Calculated properties

Experiment gives Mo4O11 (P21/c) a volume of 14.87 Å³/atom (diffraction).
Task: estimate the r2SCAN meta-GGA result for monoclinic Mo<sub>4</sub>O<sub>11</sub>.
Answer: volume 15 Å³/atom

Task: estimate the r2SCAN+rVV10 result for Rh<sub>2</sub>Sb (Pnma).
Answer: net moment 0.0 μB/atom

Task: estimate the HSEsol result for PbHg<sub>7</sub>Zn<sub>24</sub>S<sub>32</sub> (Cm).
Answer: energy of formation -0.8 eV/atom

Task: estimate the r2SCAN meta-GGA result for Li<sub>2</sub>Ba<sub>4</sub>Cd<sub>3</sub>As<sub>6</sub> (Cmcm).
Answer: net moment 0.0 μB/atom

Task: estimate the r2SCAN meta-GGA result for a neutral missing Sr atom (v<sub>Sr</sub>) in SrPdCd<sub>2</sub> (Cmcm).
Answer: change of the net moment by a vacancy 0.00 μB

Task: estimate the r2SCAN+rVV10 result for KGe3As3 (Pbam).
Answer: volume 26 Å³/atom

Task: estimate the r2SCAN+U+rVV10 result for ilmenite-type TiSnO<sub>3</sub> (R-3).
Answer: exfoliation energy without the dispersion term 2.4 meV/Å²

Q: What does r2SCAN meta-GGA give for Ti<sub>3</sub>GeO<sub>8</sub> (C222)?
A: The electronic permittivity by r2SCAN is 5.42.

Q: What does RPBE give for the (1 0 0) surface plane of Sr<sub>4</sub>Bi<sub>3</sub> (I-43d)?
A: The adsorption energy of N by RPBE is 1.47 eV.

Task: estimate the RPBE result for BaPd2P4 (I4/mmm) (compare: mixture).
Answer: volume in RPBE 20.82 Å³ per atom and formation energy in RPBE -0.653 eV per atom

Task: estimate the r2SCAN+rVV10 result for AuPO<sub>4</sub> (C2/c).
Answer: energy of formation -1.5 eV/atom

Q: What does G0W0 from r2SCAN give for ZnBeSi<sub>2</sub>N<sub>4</sub> (Pc) (start: r²SCAN)?
A: The least direct gap by G0W0 from r2SCAN is 6.64 eV and the excess of the least direct gap over the band gap by G0W0 from r2SCAN is 0.09 eV.